DFT results

In experiments on PbFe2I6 (phase not stated), the formation enthalpy is -425.1 kJ/mol. According to r²SCAN+rVV10, PbFe2I6 (C2/m) has an E<sub>form</sub> of -0.70 eV/atom.

At the HSE06 level, YHfRuIr (I4/mmm) shows a longitudinal wave velocity of the polycrystalline aggregate of 4.690 km/s, a polycrystalline transverse sound velocity of 2.541 km/s and a Debye temperature from elastic constants of 320.1 K.

Experiment gives Ba2YTaO6 (Fm-3m) a band gap of 4.6 eV (powder, diffuse reflectance). According to evGW0@r²SCAN, tetragonal barium yttrium tantalate has a theoretical smallest direct gap of 5.491 eV.

At the HSE06 level, CsRb<sub>3</sub>Na<sub>2</sub>P<sub>2</sub> (P3m1) shows an E<sub>form</sub> of -0.25 eV/atom.

At the r2SCAN level, TaIrNiZn (I-4m2) (remark: doubtful) shows a ρ<sub>ph</sub>(300 K) in the ab plane of 34.32 μΩ cm, a phonon-limited resistivity along the c axis at 300 K of 59.13 μΩ cm, an electron-phonon mass enhancement parameter λ of 0.111 and an electron mean free path at 300 K of 31.62 nm.

At the r2SCAN level, Sc4Nb3Se (Cmmm) shows a crystal density of 5.287 g/cm^3, an avg. NN distance r<sub>NN</sub> of 2.716 Å, a lattice constant a of 9.815 Å, a lattice constant b of 11.16 Å, a c of 3.081 Å and a ⟨d⟩ from the Nb site to its 6 NNs of 2.936 Å.

At the MACE-MPA-0 (machine-learned potential) level, BaScGaTe<sub>4</sub> (P-42m) shows a volume per atom of 38.2 Å³/atom.

According to SG4, Mg<sub>2</sub>AuInSe<sub>4</sub> (Cm) has an E<sub>form</sub> of -0.66 eV/atom.

At the r2SCAN level, ordered Si<sub>0.5</sub>Sn<sub>0.5</sub> (P6<sub>3</sub>mc) (-1% (0001) biaxial strain) shows a ΔE vs. the undeformed cell of 2.629 meV atom⁻¹ and an average in-plane stress (tensile positive) of -1.574 GPa.

At the MACE-MPA-0 (machine-learned potential) level, InGa5NPAs4 (Pmm2) shows a volume per atom of 21.7 Å³/atom.

According to PBEsol, KNbS<sub>2</sub> (P-6m2) has a Debye temperature from elastic constants of 421.8 K.

At the HSE06 level, Ca<sub>6</sub>MgCd<sub>3</sub>Al<sub>2</sub> (I4mm) shows a volume per atom of 28.1 Å³/atom.

According to PBEsol, Ga<sub>5</sub>PAsSb<sub>3</sub> (R3m) (uniaxial [11-20] strain of +1.5%) (remark: without LO-TO splitting) has a highest phonon wavenumber at q = 0 (without LO–TO splitting) of 337 cm^-1.

At the HSE12s level, CdLa3O (Pm-3m) (-1% uniaxial strain along [110]) (remark: doubtful) shows an electronic density of states near the Fermi level (within about 0.2 eV) of 0.567 states/eV per atom.

At the r2SCAN level, Nb5Al (Cmmm) (remark: without LO-TO splitting) shows a highest phonon wavenumber at q = 0 (without LO–TO splitting) of 317 cm^-1.

At the r2SCAN level, AlTlBiAsTe<sub>4</sub> (P2/m) shows an E<sub>form</sub> of -0.06 eV/atom.